{"formula": "Ti₄Cd", "sg": "Fmmm", "xc": "r2SCAN+SOC", "atomic volume [Å3/atom]": 17.8}
{"formula": "ZrHf2Ru", "sg": "P4mm", "xc": "PET-OMAD-S (machine-learned potential)", "atomic volume [Å3/atom]": 19.1}
{"formula": "neon", "sg": "Pm3̄n", "xc": "r2SCAN+D3(BJ)-ATM+SOC", "atomic volume [Å3/atom]": 18.4}
{"formula": "ordered AlP₀.₂₅Sb₀.₇₅", "sg": "R3m", "xc": "LDA", "atomic volume [Å3/atom]": 26.2}
{"formula": "Ga₂Se₂Te", "sg": "I4₁md", "case": "ε_biax = +4.5% in the (100) plane", "xc": "PBEsol", "atomic volume [Å3/atom]": 30.3, "measured": "unstrained Ga2Se2Te (I41md): volume 28.26 Å³/atom (diffraction)"}
{"formula": "Ba6InGaO10", "sg": "I-42m", "xc": "SCAN+rVV10", "atomic volume [Å3/atom]": 17.4}
{"formula": "KInS₂", "sg": "R3m", "xc": "PET-OMAD-S (machine-learned potential)", "atomic volume [Å3/atom]": 23.5, "measured": "KInS2 (C2/c): volume 27.91 Å³/atom (diffraction)"}
{"formula": "KTlO₂", "sg": "R3̄m", "xc": "r2SCAN", "atomic volume [Å3/atom]": 15.7}
{"formula": "Cr₃WSb₈", "sg": "P422", "case": "ε_biax = -2.4% in the (110) plane", "xc": "r2SCAN+rVV10", "atomic volume [Å3/atom]": 20.8}
{"formula": "AgCu", "sg": "P4/mmm", "xc": "HSE06", "atomic volume [Å3/atom]": 14.9}
{"formula": "HgZnCdSe₃", "sg": "Cc", "case": "uniaxial strain ∥ [010]: +2%", "xc": "PET-OMat-S (machine-learned potential)", "atomic volume [Å3/atom]": 28.1}
{"formula": "AuAg₃", "sg": "P6̄m2", "xc": "MS-PBEl", "atomic volume [Å3/atom]": 17.1}
{"formula": "TiTa2W5", "sg": "I4/mmm", "xc": "mBEEF", "atomic volume [Å3/atom]": 15.8}
{"formula": "SnPbGeTe3", "sg": "Cc", "xc": "HSE06", "atomic volume [Å3/atom]": 32.2}
{"formula": "Mg3Zn2Sn", "sg": "P4/mmm", "xc": "HSE06", "atomic volume [Å3/atom]": 20.0}
{"formula": "In₂Cu", "sg": "C2/c", "xc": "HSE12", "atomic volume [Å3/atom]": 20.6}
{"formula": "orthorhombic cesium tin tribromide", "xc": "r2SCAN+rVV10+SOC", "atomic volume [Å3/atom]": 35.6}
{"formula": "CsZnTlF₄", "sg": "I4mm", "xc": "LDA", "atomic volume [Å3/atom]": 16.6}
{"formula": "Hf₂ZrTa₃Ti₆", "sg": "Cmmm", "xc": "r2SCAN+rVV10", "atomic volume [Å3/atom]": 18.6}
{"formula": "AuSnSb", "sg": "P3m1", "case": "3 GPa", "xc": "LDA", "atomic volume [Å3/atom]": 22.8}
{"formula": "MgZn₂CdSTe₃", "sg": "Pm", "xc": "r2SCAN", "atomic volume [Å3/atom]": 28.8}
{"formula": "Cd2TiSe2S2", "sg": "Fmm2", "xc": "PBEsol", "atomic volume [Å3/atom]": 26.3}
{"formula": "Ti₃Ag", "sg": "P6₃/mmc", "xc": "r2SCAN", "atomic volume [Å3/atom]": 17.0, "measured": "Ti3Ag (P4/mmm): volume 17.31 Å³/atom (diffraction)"}
{"formula": "CaLa₂ZrO₆", "sg": "R3̄", "xc": "optB88-vdW", "atomic volume [Å3/atom]": 14.9}
{"formula": "zirconium trisulphide", "sg": "P2₁/m", "case": "uniaxial strain ∥ [100]: +2%", "xc": "PET-OMat-S+D3(BJ) (machine-learned potential)", "atomic volume [Å3/atom]": 20.4}
{"formula": "Al₂RuGa₃", "sg": "R3̄m", "xc": "r2SCAN", "atomic volume [Å3/atom]": 15.4}
{"formula": "Ta₄GaZnC₂", "sg": "P6̄m2", "xc": "r2SCAN+D3(BJ)-ATM+SOC", "atomic volume [Å3/atom]": 14.1}
{"formula": "MgB₂S₄", "sg": "I4/m", "xc": "PET-OMat-S+D3(BJ) (machine-learned potential)", "atomic volume [Å3/atom]": 16.5}
{"formula": "Pd2AgAu", "sg": "P2/m", "xc": "r2SCAN", "atomic volume [Å3/atom]": 16.1}
{"formula": "wurtzite beryllia", "case": "ε_biax = +1% in the (101̄0) plane", "xc": "r2SCAN", "atomic volume [Å3/atom]": 7.0, "measured": "unstrained BeO (P63mc): volume 6.90 Å³/atom (diffraction)"}
{"formula": "BaCdPt₂Al", "sg": "I4̄m2", "xc": "OFR2", "atomic volume [Å3/atom]": 22.1}
{"formula": "calcium magnesium dioxide", "sg": "Pmmn", "case": "ε_biax = +1.6% in the (001) plane", "xc": "r2SCAN", "atomic volume [Å3/atom]": 11.9}